- KTlAu2Te2 in P-3m1, V_Tl^0, 24-site supercell, all Δμ = 0 relative to the elemental phases: mBEEF (remark: doubtful: it includes the strain energy of another functional's geometry) defect formation energy 0.55 eV
- SrMnRhGe2 in I-4m2: SevenNet-l3i5 (machine-learned potential) (remark: without LO-TO splitting) top zone-centre optical mode 243 1/cm
- In5P2As2Sb in Cm: GGA-PBEsol enthalpy of formation -0.16 eV per atom
- L12 PtNi3 in Pm-3m, Ga substituting for Pt, 1 in 8: AM05 (remark: doubtful: it includes the strain energy of another functional's geometry) energy of substitution -0.92 eV
- Zr3TiO8 in Fmm2, Y_Zr (4-fold site), 1 in every 6 substituted: SevenNet-l3i5 (machine-learned potential) energy of substitution 1.72 eV
- Co6Si3Ge in Cm: r²SCAN electronic density of states near the Fermi level (within about 0.4 eV) 0.428 states/eV per atom, energy relative to the composition-weighted average of Co3Si2 and Co3Ge2 in their P-3m1 forms 9.756 meV per atom
- Sr2SnO4 in Cmce, Na substituting for Sr, 1 in 8: HISS calculated width of the largest electronic gap close to EF 3.589 eV, calculated energy of the lowest unoccupied state relative to the highest occupied state 1.677 eV, total spin moment per cell 1 μB, max. atomic spin moment ms 0.818 μB [measured: undoped Sr2SnO4 (Cmce): optical gap = 4.6 eV (roughly, at an unstated temperature, by optical absorption)]
- MgFeSn2O6 in R3, Sn_Fe^0, supercell size: 40 atoms: r2SCAN+rVV10 electronic density of states near the Fermi level (within about 0.4 eV) 0.044 states/eV per atom, spin polarization near the Fermi level -90.41 %, total spin moment per cell 12 μB, max. atomic spin moment ms 3.509 μB
- WMn2Al in Fm-3m, (110) surface, 6.2 Å film: LDA (remark: doubtful: it includes the strain energy of another functional's geometry) E_surf 3.30 J/m2
- Ta4Mo3Ir in Pmmm, V_Mo^0 (8-fold site), supercell size: 32 atoms: HSE electronic density of states near the Fermi level (within about 0.4 eV) 0.484 states/eV per atom
- CaPdGe in P21/c, (010) surface plane, 11.4 Å thick film: SOGGA electronic density of states near the Fermi level (within about 0.2 eV) 0.499 states/eV per atom
- HfPdSb in Pnma, Cd_Sb, 1 in every 8 substituted: r2SCAN+SOC (remark: doubtful: it includes the strain energy of another functional's geometry) energy of substitution 0.77 eV
- 2H-SnS2 in P-3m1: rVV10 electron band mass 0.38 m0
- NbCo2 in Fd-3m, Ru_Nb, 1 in every 8 substituted: GGA-PBEsol electronic density of states near the Fermi level (within about 0.4 eV) 1.486 states/eV per atom, spin polarization near the Fermi level -6.52 %, max. atomic spin moment ms 0.235 μB
- Sn2GeSi in P21/m, (010) surface, 6.4 Å film, hydrogen-capped: vdW-DF2 VBM depth below vacuum 5.06 eV
- LiNbO3-type ZnTiO3 in R3c, Pt substituting for Zn, 1 in 8: TM calculated width of the largest electronic gap close to EF 1.365 eV, calculated energy of the lowest unoccupied state relative to the highest occupied state 1.365 eV [measured: undoped ZnTiO3 (R-3): band gap = 3.1 eV]